Q: What does r2SCAN meta-GGA give for monoclinic ordered W₀.₂₅Mo₀.₇₅ (P2/m) (-1.2% strain applied along the [001] axis)?
A: The a-axis lattice constant is 2.746 angstrom, the b-axis lattice constant is 4.488 angstrom, the unit-cell edge length c is 5.171 angstrom, the mass density is 12.48 g/cm³, the avg. NN distance r_NN is 2.706 angstrom and the minimum first-shell distance around W is 2.708 angstrom.

Q: What does DFT (PBEsol) give for tetragonal ZnCuSrGe₂ (I4̄m2) ((001) in-plane biaxial strain of +1.5%)?
A: The a-axis lattice constant is 4.279 angstrom, the unit-cell edge length c is 10.37 angstrom, the mass density is 6.330 g/cm³, the avg. NN distance r_NN is 2.671 angstrom, the minimum first-shell distance around Cu is 2.519 angstrom and the maximum distance from Cu to its first-shell neighbors is 2.519 angstrom.

Task: estimate the GFN1-xTB (tight binding) result for InGa3Al2P6 (P-4m2).
Answer: elastic stiffness c44 46.07 GPa, Hill-averaged Poisson ratio 0.289, Vickers hardness H_V from an empirical formula 5.311 GPa, polycrystalline longitudinal sound velocity 5.854 km s⁻¹, transverse sound velocity v_t of the polycrystalline aggregate 3.190 km s⁻¹ and Debye characteristic temperature from elastic data 374.8 K

Q: What does DFT-LDA give for spinel CuRh4FeS8 (F-43m) (remark: doubtful: it includes the strain energy of another functional's geometry)?
A: The E_form is -0.73 eV atom⁻¹.

Q: What does GLLB-SC give for GeSi3O8 (Pmmm)?
A: The harmonic mean of the directional hole effective masses is 1.494 m0.

Q: What does DFT-LDA give for trigonal ordered Ga₀.₅Al₀.₅N (P3m1)?
A: The calculated bandgap is 2.73 eV.

Task: estimate the HSE06 hybrid DFT result for BAlN2 (P3m1).
Answer: calculated bandgap 5.00 eV

Task: estimate the DFT (PBE) result for tetragonal Ta₂PbLi₂O₇ (I4/mmm) (remark: without LO-TO splitting).
Answer: maximum zone-center phonon frequency (no LO-TO splitting) 758 cm⁻¹

Task: estimate the r2SCAN meta-GGA result for ZnBi2GeO6 (R3) (on the lattice of ZnBi2SnO6).
Answer: electron band mass 0.81 m0

Task: estimate the PET-OMAD-S (machine-learned potential) result for hexagonal Zn₃YPAs₂ (P6̄m2) (under biaxial strain of +2.25% in the (112̄0) plane, other dimensions fixed).
Answer: energy difference ΔE with respect to the unstrained lattice 10.12 meV atom⁻¹ and avg. in-plane stress (+ = tension) 2.727 GPa

Q: What does PBE+D3(BJ) give for trigonal TaSn₂WS₈ (P3m1)?
A: The E_form is -0.57 eV atom⁻¹.

Q: What does SCAN give for orthorhombic SiCO₄ (Cmmm) (remark: doubtful)?
A: The harmonic mean of the directional hole effective masses is 1.704 m0.

Q: What does LAK give for tetragonal PtCo₅Mn₂ (P4/mmm)?
A: The total magnetic moment per atom is 2.03 μB/atom.

Q: What does r2SCAN meta-GGA give for monoclinic CGe₄Si₇ (Cm)?
A: The DOS within ~0.4 eV of E_F is 0.074 states/eV per atom, the isotropic shear modulus μ (Hill approximation) is 66.40 GPa, the VRH Young's modulus is 161.4 GPa, the Hill-averaged Poisson ratio is 0.216, the Vickers hardness H_V from an empirical formula is 10.03 GPa and the polycrystalline longitudinal sound velocity is 7.109 km s⁻¹.

Task: estimate the DFT (PBE) result for monoclinic Ge₃N₂P₂ (Pm) ((001) in-plane biaxial strain of +2%).
Answer: a-axis lattice constant 8.046 angstrom, b-axis lattice constant 3.338 angstrom, unit-cell edge length c 9.107 angstrom, mass density 4.355 g/cm³, avg. NN distance r_NN 2.045 angstrom and minimum first-shell distance around P 2.269 angstrom

Q: What does optB88-vdW give for orthorhombic SrH₄O₃ (Pmc2₁) ((100) in-plane biaxial strain of +1.6%)?
A: The atomic volume is 9.4 Å³ per atom.

Task: estimate the DFT (PBE) result for orthorhombic V₃NbO₈ (Cmmm).
Answer: E_form -2.46 eV atom⁻¹

Q: What does PET-MAD-S 1.6 (machine-learned potential) give for monoclinic Sc₂GeHfO₇ (Cm) ((001) in-plane biaxial strain of +1%)?
A: The atomic volume is 13.6 Å³ per atom.

Task: estimate the MACE-MPA-0 (machine-learned potential) result for CoZrP2 (P4/nmm) (+3% uniaxial strain along [001], other dimensions held) (remark: without LO-TO splitting).
Answer: maximum zone-center phonon frequency (no LO-TO splitting) 352 cm⁻¹

Task: estimate the DFT (PBE) result for trigonal ordered Sn₀.₃₇₅Ge₀.₃₇₅Si₀.₂₅ (P3m1) (at 1.5 GPa).
Answer: relative volume variation -2.788 %

In the lab, unstrained Mg (P63/mmc) shows a volume of 23.24 Å³/atom (diffraction).
Q: What does DFT (PBEsol) give for hcp Mg ((112̄0) in-plane biaxial strain of -2.4%)?
A: The atomic volume is 21.9 Å³ per atom.

Task: estimate the MACE-MPA-0 (machine-learned potential) result for trigonal CuRu (P3m1).
Answer: elastic stiffness c44 71.29 GPa, Hill-averaged Poisson ratio 0.319, polycrystalline longitudinal sound velocity 5.475 km s⁻¹, transverse sound velocity v_t of the polycrystalline aggregate 2.824 km s⁻¹ and Debye characteristic temperature from elastic data 399.0 K

When unstrained SiO2 (P42/mnm) is measured, the optical gap is 8.75 eV (single crystal, 290 K, optical absorption threshold).
Q: What does r2SCAN meta-GGA give for SiO2 (I41/amd) (-1.6% uniaxial strain along [100])?
A: The calculated lowest direct bandgap is 7.426 eV.

Task: estimate the PBE+D3(BJ) result for rhombohedral Ga₂Se₂Te (R3m).
Answer: a-axis lattice constant 3.757 angstrom, unit-cell edge length c 28.14 angstrom, mass density 6.153 g/cm³ and avg. NN distance r_NN 2.629 angstrom